First-principles data

- ordered In₀.₂₅Al₀.₇₅As (space group I-42m, no. 121): mBEEF volume 24.1 Å³/atom
- Ni₅Al₃ (space group Cmmm, no. 65), -1% equibiaxial strain in (100): PBEsol volume 11.2 Å³/atom
- LuAuOSe (space group Cmme, no. 67): HSE06 volume 18.3 Å³/atom
- hexagonal CdTe, uniaxial [0001] strain of +0.5%: CHGNet 0.3.0 (machine-learned potential) volume 36.6 Å³/atom; vs measured: unstrained CdTe (F-43m): volume 34.01 Å³/atom (diffraction)